First-principles data

We ran DFT (LDA) on Pd3 Sn1 (space group P-6m2) and found that its atomic volume is 16.1 Å3/atom. When Pd3 Sn1 (Pm-3m) is measured, the volume is 15.71 Å³/atom (diffraction).
When HfO2 (space group P42/nmc) is calculated with revPBE (remark: doubtful: it includes the strain energy of another functional's geometry), the energy per atom referenced to the P21/c structure is 57.13 meV per atom.